Computed values

sodium manganese(III) oxide (P2/c) | PBE+U | magnetization M: 0.00 μB/atom
Al4 Pt1 Zn1 (I422) | PBEsol | mean density of states in a window of roughly ±0.2 eV centred on E$_{F}$: 0.347 states/eV per atom
Li2 O11 Ta4 (R$\bar{3}$c) | HSE06@PBE | theoretical direct gap E$_{g}$,dir: 5.470 eV
wurtzite MgSe (P63mc) | PBE | volume: 26.9 A^3/atom
Ca1 O4 Sn3, freestanding sheet | rVV10 (remark: doubtful) | valence band maximum below the vacuum level: 5.24 eV
orthorhombic tritantalum pentanitride, -2.4% biaxial strain in the (001) plane | LDA | reciprocal of the direction-averaged inverse hole effective mass: 0.504 mₑ
N3 Nb1 Ta2 (P$\bar{6}$) | PET-OMat-S (machine-learned potential) | bulk modulus B: 299 GPa
anatase TiO2 (I41/amd), +1% uniaxial strain along [110] | GW (G₀W₀@PBEsol) | theoretical VBM–CBM gap: 3.66 eV [experiment: unstrained TiO2 (anatase, I41/amd): band gap = 3.2 eV (bulk value)]
Cu2 Mg1 Sn1 Te4 (I$\bar{4}$), -1.5% uniaxial strain along [001] | PBEsol | volume: 29.1 A^3/atom
S7 Se1 Sn2 Zr2 (P3m1), at 1 GPa | r2SCAN+D3(BJ) | volume: 22.6 A^3/atom
Fe1 Mn1 Ni1 Pt1 (Pmmm) | SCAN (remark: doubtful: it includes the strain energy of another functional's geometry) | ΔH$_{f}$: -0.39 eV atom⁻¹
ordered Sc$_{0.5}$In$_{0.5}$N (P3m1), -3% biaxial strain in the (0001) plane, other dimensions held | revPBE+D3(BJ)-ATM | lowest zone-centre optic mode frequency (negative when imaginary): 104.8 cm-1 | ε$_{∞}$ (isotropic average): 6.556
4H-carborundum | LDA | electron effective mass m*: 0.36 mₑ [experiment: electron mass = 0.36 m_e (4H, 300 K)]
ordered GaP$_{0.6}$As$_{0.4}$ (R3m), -2.25% biaxial strain in the (0001) plane, other dimensions held | PBE | mean nearest-neighbour (NN) spacing: 2.380 Å | min. Ga–1NN distance: 2.363 Å | longest Ga bond length in the first coordination shell: 2.461 Å
ordered W$_{0.5}$Mo$_{0.5}$ (Pmmm), -4.5% biaxial strain in the (100) plane | MACE-MPA-0 (machine-learned potential) | volume: 15.1 A^3/atom
rock salt lead monosulfide, +1.2% uniaxial strain along [111] | PBE | volume: 27.2 A^3/atom [experiment: unstrained PbS (Fm-3m): volume = 26.06 Å³/atom (250 K, diffraction)]
rock-salt VN (Fm-3m) | PBEsol | mean density of states in a window of roughly ±0.2 eV centred on E$_{F}$: 0.832 states/eV per atom | mean Fermi velocity ⟨v$_{F}$⟩: 4.450 10⁵ m/s | E − E(WC-type): 210.6 meV/atom
lead monoselenide (F$\bar{4}$3m) | PBEsol | theoretical VBM–CBM gap: 0.40 eV [experiment: PbSe (Fm-3m): band gap = 0.28 eV (300 K)]
rutile GeO2 (P42/mnm), +2% biaxial strain in the (100) plane, other dimensions held | PBE | mean nearest-neighbour (NN) spacing: 1.926 Å | min. O–1NN distance: 1.926 Å | longest O bond length in the first coordination shell: 1.975 Å
In7Te10 (R32), -1.2% biaxial strain in the (11-20) plane | HSE06@PBE | theoretical direct gap E$_{g}$,dir: 1.653 eV
Cu3 S4 Sb1 (I$\bar{4}$3m) | r2SCAN (remark: doubtful) | reciprocal of the direction-averaged inverse hole effective mass: 1.445 mₑ
ordered Sc$_{0.75}$Ga$_{0.25}$N (R$\bar{3}$m) | PBE0 | theoretical VBM–CBM gap: 2.24 eV
Rh3Co3Al2 (P-6m2) | PBEsol | volume: 12.6 A^3/atom
stannite-type Cu$_{2}$CdSiTe$_{4}$ | PBE (remark: doubtful: it includes the strain energy of another functional's geometry) | ΔH$_{f}$: -0.18 eV atom⁻¹